DFT results

## CuPt4 (I4/m), +1.6% biaxial strain in the (001) plane, other dimensions held
PBEsol results
density of states N(E) averaged over approximately E_F ± 0.2 eV: 1.301 states/eV per atom
E_strain: 12.15 meV atom⁻¹
average in-plane stress (σ_xx + σ_yy)/2 (tensile > 0): 7.979 GPa

## Sc2S3 (C2/c)
evGW0@r2SCAN results
calculated direct band gap: 2.803 eV
measured: Sc2S3 (Fddd): band gap = 2.53 eV (powder, diffuse reflection spectroscopy)

## YLiS2 (P-3m1)
SevenNet-0 (machine-learned potential) results
c11: 93.62 GPa
c12: 33.14 GPa
c13: 12.73 GPa
c33: 85.22 GPa
c44: 1.67 GPa

## IrLiS2 (P-3m1)
r²SCAN results
hole effective mass (harmonic mean over directions): 0.774 m_e

## AlReB4 (P6/mmm)
MACE-MPA-0 (machine-learned potential) results
cell volume per atom: 8 Å^3/atom

## Al2GaIn3N6 (P3m1), (0001) plane strained biaxially by +1.2%
HSE06 results
a-axis lattice constant: 3.365 Å
unit-cell parameter c: 16.22 Å
mass per unit volume: 5.765 g/cc
average nearest-neighbor distance ⟨d_NN⟩: 1.982 Å
minimum distance from In to its nearest neighbors: 2.097 Å
d_max from In to its first coordination shell: 2.183 Å

## chalcopyrite CuBSe2 (I-42d), -4.5% uniaxial strain along [001]
r²SCAN results
a-axis lattice constant: 5.377 Å
unit-cell parameter c: 9.235 Å
mass per unit volume: 5.779 g/cc
average nearest-neighbor distance ⟨d_NN⟩: 2.155 Å
minimum distance from Cu to its nearest neighbors: 2.391 Å
d_max from Cu to its first coordination shell: 2.391 Å

## PbSnBa2O6 (C2/m), uniaxially strained by +2% along [100]
MACE-MPA-0 (machine-learned potential) results
E_strain: 3.006 meV atom⁻¹
σ (uniaxial, tension positive): 3.100 GPa

## Mg2Ge2P3N (C2)
LDA results
calculated bandgap energy: 0.9 eV

## Al2GaB2Sb5 (Imm2)
r²SCAN results
ΔH_f: 0.1 eV/atom

## PbCdF6 (R-3), (0001) plane strained biaxially by +3%
r²SCAN results
remark: without LO-TO splitting
highest phonon wavenumber at q = 0 (without LO–TO splitting): 543 1/cm

## La6Te4SO (C2/m)
PBEsol results
density of states N(E) averaged over approximately E_F ± 0.4 eV: 0.592 states/eV per atom
G_Hill: 32.62 GPa
E_VRH: 84.83 GPa
highest zone-center phonon frequency of the computed cell: 274.0 1/cm
alloy formation enthalpy from the P-3m1 parent compounds La3Te2S and La3Te2O: 15.29 meV atom⁻¹
Poisson's ratio (Hill): 0.300

## CdNa2SiSe4 (I-4)
r2SCAN+D3(BJ) results
ΔH_f: -0.9 eV/atom

## In2Ag2Sb (P-3m1)
r2SCAN+rVV10 results
density of states N(E) averaged over approximately E_F ± 0.2 eV: 0.435 states/eV per atom

## ZnNaRbSe2 (I-4m2)
PBEsol results
ΔH_f: -0.9 eV/atom

## MgCdTe2 (Cm)
PET-MAD-S 1.6+D3(BJ) (machine-learned potential) results
ΔH_f: -0.8 eV/atom